Formula; Space group; System; Method; Remark; Theoretical band gap [eV]; expt.
sphalerite (zinc sulfide); -; -; GW (G0W0@LDA); -; 3.4; band gap = 3.6 eV (β, 0 K)
Sb2POCl; P4/nmm, tetragonal; -; RPBE; -; 0.0; -
SrAl2SnO6; R32, rhombohedral; -; HSE06@PBE; -; 2.2; -
Ba3In2O3Te3; Imm2, orthorhombic; -; AM05; -; 0.0; -
InScAl2O6; P21/c; -; DFT (PBE); -; 1.9; -
hafnium diselenide; Pa-3, cubic; -; HSE06 hybrid DFT; doubtful: the step to a band edge, which was taken from another method's bands, may not hold here; 0.6; HfSe2 (1T): band gap = 1.1 eV (indirect)
BaSrHf2O6; Fm-3m, cubic; -; HSE06@PBE; -; 5.5; -
Pt10Zn3Sn3; Amm2, orthorhombic; biaxially strained by +1.2% in the (100) plane; rev-vdW-DF2; -; 0.0; -
YGaAlN3; P1, triclinic; -; DFT (PBEsol); -; 2.3; -
Sr2Hf2Pb2Bi; Cc, monoclinic; [001], [010] shear strain component = +3%; DFT (PBE); -; 0.0; -
TiCr2NbO8; Cmmm, orthorhombic; -; HSEsol; -; 0.0; -
W4Se7Te; Pm; +0.8% biaxial strain in the (001) plane; r2SCAN+D3(BJ); -; 1.0; -
cubic perovskite cesium magnesium fluoride; -; -; GW (G0W0@PBE); -; 10.2; -
Li4YTaO6; C2, monoclinic; uniaxial strain ε = +2.4% along [100]; DFT-LDA; -; 3.9; -
HfMo5CN5; P3m1, trigonal; biaxially strained by -4.5% in the (11-20) plane; revTPSS; -; 0.0; -
Cu2AuIn; F-43m, cubic; external pressure of 12 GPa; PBEsol+D3(BJ); -; 0.0; -
boron phosphide; R-3m, rhombohedral; -; PBE0; -; 2.1; BP (zinc blende, F-43m): band gap = 2.0 eV
Pb3ZrTi2O9; Cmm2; at 7.5 GPa; DFT (PBE); -; 2.1; -
CuTaS3; Pnma; -; optB88-vdW; -; 0.4; optical gap = 1.0 eV (roughly, at an unstated temperature, by diffuse reflectance, on a powder)
Ca2TiSnO6; R3m, rhombohedral; -; HSE06 hybrid DFT; -; 4.6; -
HfZrS2Se2; P-3m1, trigonal; uniaxial strain ε = +3% along [1-100]; r2SCAN+rVV10; -; 0.6; -
ordered Sc0.5In0.5N; P-6m2, hexagonal; uniaxial ε_[0001] = +3.6%, ε_⊥ = 0; GLLB-SC; -; 1.1; -
W2MoReTe8; Pm, monoclinic; uniaxial ε_[100] = +1.6%, ε_⊥ = 0; DFT (PBE); -; 0.0; -
AlH3; R-3c; -2.25% biaxial strain in the (10-10) plane, other dimensions held; r2SCAN meta-GGA; -; 3.5; unstrained AlH3 (R-3c): optical gap = 3.72 eV (powder, UV-vis diffuse reflectance absorption edge)